{"compound": "fcc Al", "method": "PET-MAD-S 1.6 (machine-learned potential)", "speed of sound (longitudinal, polycrystalline) [km s⁻¹]": 6.670, "speed of sound (shear waves, polycrystal) [km s⁻¹]": 3.334, "elastic-constant Debye temperature TD [K]": 442.5, "experiment": "longitudinal speed of sound 6350 m/s (ultrasonic), transverse speed of sound 3.04 km/s (approximate), Debye temperature 398 K (fcc)"}
{"compound": "Al2In2GaP3As2", "space_group": "Pm", "method": "MACE-MPA-0 (machine-learned potential)", "speed of sound (longitudinal, polycrystalline) [km s⁻¹]": 5.342, "speed of sound (shear waves, polycrystal) [km s⁻¹]": 2.819, "elastic-constant Debye temperature TD [K]": 324.9}
{"compound": "InGaAlP3", "space_group": "Cm", "method": "PBEsol", "speed of sound (longitudinal, polycrystalline) [km s⁻¹]": 5.929, "speed of sound (shear waves, polycrystal) [km s⁻¹]": 3.320, "elastic-constant Debye temperature TD [K]": 393.7}
{"compound": "zinc-blende InSb", "method": "PET-OMAD-S+D3(BJ) (machine-learned potential)", "speed of sound (longitudinal, polycrystalline) [km s⁻¹]": 3.316, "speed of sound (shear waves, polycrystal) [km s⁻¹]": 1.873, "elastic-constant Debye temperature TD [K]": 192.7, "experiment": "longitudinal speed of sound 3.7 km/s, transverse speed of sound 1.91 km/s (293 K), Debye temperature 203 K"}
{"compound": "rock-salt CaSe", "space_group": "Fm-3m", "method": "PET-MAD-S 1.6 (machine-learned potential)", "speed of sound (longitudinal, polycrystalline) [km s⁻¹]": 5.094, "speed of sound (shear waves, polycrystal) [km s⁻¹]": 3.045, "elastic-constant Debye temperature TD [K]": 337.6}
{"compound": "ordered CsI0.25Br0.75", "space_group": "Im-3m", "method": "AM05", "speed of sound (longitudinal, polycrystalline) [km s⁻¹]": 2.353, "speed of sound (shear waves, polycrystal) [km s⁻¹]": 1.363, "elastic-constant Debye temperature TD [K]": 129.3}
{"compound": "sperrylite (PtAs2)", "method": "PBE", "speed of sound (longitudinal, polycrystalline) [km s⁻¹]": 4.894, "speed of sound (shear waves, polycrystal) [km s⁻¹]": 2.843, "elastic-constant Debye temperature TD [K]": 354.1, "experiment": "Debye temperature 325 K (approximate)"}
{"compound": "rock-salt ScN", "space_group": "Fm-3m", "method": "PBE", "speed of sound (longitudinal, polycrystalline) [km s⁻¹]": 9.759, "speed of sound (shear waves, polycrystal) [km s⁻¹]": 6.037, "elastic-constant Debye temperature TD [K]": 879.0, "experiment": "Debye temperature 721 K"}
{"compound": "In4GaSb4As", "space_group": "Imm2", "method": "SevenNet-0 (machine-learned potential)", "speed of sound (longitudinal, polycrystalline) [km s⁻¹]": 3.208, "speed of sound (shear waves, polycrystal) [km s⁻¹]": 1.564, "elastic-constant Debye temperature TD [K]": 161.9}
{"compound": "zinc-blende SiGe", "space_group": "F-43m", "method": "GFN1-xTB (tight binding)", "speed of sound (longitudinal, polycrystalline) [km s⁻¹]": 5.959, "speed of sound (shear waves, polycrystal) [km s⁻¹]": 3.285, "elastic-constant Debye temperature TD [K]": 382.5}
{"compound": "Ga2AlNP2", "space_group": "Imm2", "method": "PBEsol", "speed of sound (longitudinal, polycrystalline) [km s⁻¹]": 6.805, "speed of sound (shear waves, polycrystal) [km s⁻¹]": 3.850, "elastic-constant Debye temperature TD [K]": 499.8}
{"compound": "ordered AlAs0.25P0.75", "space_group": "P-43m", "method": "MACE-MPA-0 (machine-learned potential)", "speed of sound (longitudinal, polycrystalline) [km s⁻¹]": 7.524, "speed of sound (shear waves, polycrystal) [km s⁻¹]": 4.004, "elastic-constant Debye temperature TD [K]": 480.6}
{"compound": "GaAlSbAs", "space_group": "Pm", "method": "PBE+D3(BJ)", "speed of sound (longitudinal, polycrystalline) [km s⁻¹]": 4.777, "speed of sound (shear waves, polycrystal) [km s⁻¹]": 2.738, "elastic-constant Debye temperature TD [K]": 305.7}
{"compound": "Ga5Sb2P2As", "space_group": "P1", "method": "PET-OMat-S+D3(BJ) (machine-learned potential)", "speed of sound (longitudinal, polycrystalline) [km s⁻¹]": 4.755, "speed of sound (shear waves, polycrystal) [km s⁻¹]": 2.761, "elastic-constant Debye temperature TD [K]": 316.9}
{"compound": "Li3Al2GaO6", "space_group": "C2/m", "method": "PBEsol", "speed of sound (longitudinal, polycrystalline) [km s⁻¹]": 8.275, "speed of sound (shear waves, polycrystal) [km s⁻¹]": 4.941, "elastic-constant Debye temperature TD [K]": 803.4}
{"compound": "zinc-blende CdTe", "space_group": "F-43m", "method": "r2SCAN", "speed of sound (longitudinal, polycrystalline) [km s⁻¹]": 3.234, "speed of sound (shear waves, polycrystal) [km s⁻¹]": 1.578, "elastic-constant Debye temperature TD [K]": 161.0, "experiment": "longitudinal speed of sound 3.4 km/s (zincblende, 300 K), transverse speed of sound 1.7 km/s (zincblende, 300 K), Debye temperature 164 K (from elastic constants)"}
{"compound": "3C-Ag", "method": "SevenNet-l3i5 (machine-learned potential)", "speed of sound (longitudinal, polycrystalline) [km s⁻¹]": 3.508, "speed of sound (shear waves, polycrystal) [km s⁻¹]": 1.476, "elastic-constant Debye temperature TD [K]": 189.3, "experiment": "longitudinal speed of sound 3.6 km/s (approximate), transverse speed of sound 1.61 km/s (polycrystal, 295 K), Debye temperature 227 K (from the heat capacity)"}
{"compound": "rock-salt NaH", "method": "PBE", "speed of sound (longitudinal, polycrystalline) [km s⁻¹]": 5.915, "speed of sound (shear waves, polycrystal) [km s⁻¹]": 3.713, "elastic-constant Debye temperature TD [K]": 505.0}
{"compound": "AlGa3PAs2Sb", "space_group": "Cm", "method": "GFN1-xTB (tight binding)", "speed of sound (longitudinal, polycrystalline) [km s⁻¹]": 4.578, "speed of sound (shear waves, polycrystal) [km s⁻¹]": 2.410, "elastic-constant Debye temperature TD [K]": 277.6}
{"compound": "zinc-blende GaN", "space_group": "F-43m", "method": "optB88-vdW", "speed of sound (longitudinal, polycrystalline) [km s⁻¹]": 7.039, "speed of sound (shear waves, polycrystal) [km s⁻¹]": 4.059, "elastic-constant Debye temperature TD [K]": 588.1, "experiment": "GaN (P63mc): transverse speed of sound 4.44 km/s (from the single-crystal elastic constants), Debye temperature 600 K (298 K); GaN (wurtzite, P63mc): longitudinal speed of sound 8 km/s"}
{"compound": "Hf4Sn2SiGeO16", "space_group": "Pmmm", "method": "PBE", "speed of sound (longitudinal, polycrystalline) [km s⁻¹]": 6.569, "speed of sound (shear waves, polycrystal) [km s⁻¹]": 3.588, "elastic-constant Debye temperature TD [K]": 524.5}
{"compound": "zinc-blende GaSb", "space_group": "F-43m", "method": "PBE+D3(BJ)", "remark": "doubtful", "speed of sound (longitudinal, polycrystalline) [km s⁻¹]": 3.940, "speed of sound (shear waves, polycrystal) [km s⁻¹]": 2.199, "elastic-constant Debye temperature TD [K]": 237.1, "experiment": "longitudinal speed of sound 4.3 km/s, transverse speed of sound 2.52 km/s, Debye temperature 266 K (referred to 0 K)"}
{"compound": "Li4Zn4Sb3P", "space_group": "P-43m", "method": "PBEsol", "speed of sound (longitudinal, polycrystalline) [km s⁻¹]": 4.423, "speed of sound (shear waves, polycrystal) [km s⁻¹]": 2.614, "elastic-constant Debye temperature TD [K]": 320.9}
{"compound": "zinc-blende GaP", "space_group": "F-43m", "method": "PBEsol", "speed of sound (longitudinal, polycrystalline) [km s⁻¹]": 6.114, "speed of sound (shear waves, polycrystal) [km s⁻¹]": 3.574, "elastic-constant Debye temperature TD [K]": 434.1, "experiment": "longitudinal speed of sound 6.3 km/s, transverse speed of sound 3.75 km/s, Debye temperature 456 K (zincblende)"}
{"compound": "GeSn3Si2N8", "space_group": "Pm", "method": "PET-OMAD-S (machine-learned potential)", "speed of sound (longitudinal, polycrystalline) [km s⁻¹]": 5.968, "speed of sound (shear waves, polycrystal) [km s⁻¹]": 2.378, "elastic-constant Debye temperature TD [K]": 335.3}
{"compound": "diamond cubic Si", "space_group": "Fd-3m", "method": "MEAM (force field)", "speed of sound (longitudinal, polycrystalline) [km s⁻¹]": 8.921, "speed of sound (shear waves, polycrystal) [km s⁻¹]": 5.274, "elastic-constant Debye temperature TD [K]": 641.0, "experiment": "longitudinal speed of sound 9.2 km/s, transverse speed of sound 5.84 km/s (approximate, anisotropic), Debye temperature 625 K (diamond type)"}
{"compound": "Al2SbAs", "space_group": "Pmc21", "method": "PBE", "speed of sound (longitudinal, polycrystalline) [km s⁻¹]": 5.083, "speed of sound (shear waves, polycrystal) [km s⁻¹]": 2.891, "elastic-constant Debye temperature TD [K]": 320.1}
{"compound": "In2GaAlSb4", "space_group": "Cm", "method": "PBE", "speed of sound (longitudinal, polycrystalline) [km s⁻¹]": 3.759, "speed of sound (shear waves, polycrystal) [km s⁻¹]": 2.128, "elastic-constant Debye temperature TD [K]": 219.3}
{"compound": "GaB3P4", "space_group": "P-43m", "method": "PBEsol", "speed of sound (longitudinal, polycrystalline) [km s⁻¹]": 9.122, "speed of sound (shear waves, polycrystal) [km s⁻¹]": 5.690, "elastic-constant Debye temperature TD [K]": 783.9}
{"compound": "Li3NbTe3S", "space_group": "R3m", "method": "PBE", "speed of sound (longitudinal, polycrystalline) [km s⁻¹]": 2.311, "speed of sound (shear waves, polycrystal) [km s⁻¹]": 1.323, "elastic-constant Debye temperature TD [K]": 135.3}
{"compound": "SnGeSi10", "space_group": "Pm", "method": "GFN1-xTB (tight binding)", "speed of sound (longitudinal, polycrystalline) [km s⁻¹]": 6.927, "speed of sound (shear waves, polycrystal) [km s⁻¹]": 3.802, "elastic-constant Debye temperature TD [K]": 445.0}
{"compound": "NaLi2C3", "space_group": "Imm2", "method": "PBEsol", "speed of sound (longitudinal, polycrystalline) [km s⁻¹]": 6.051, "speed of sound (shear waves, polycrystal) [km s⁻¹]": 3.296, "elastic-constant Debye temperature TD [K]": 451.1}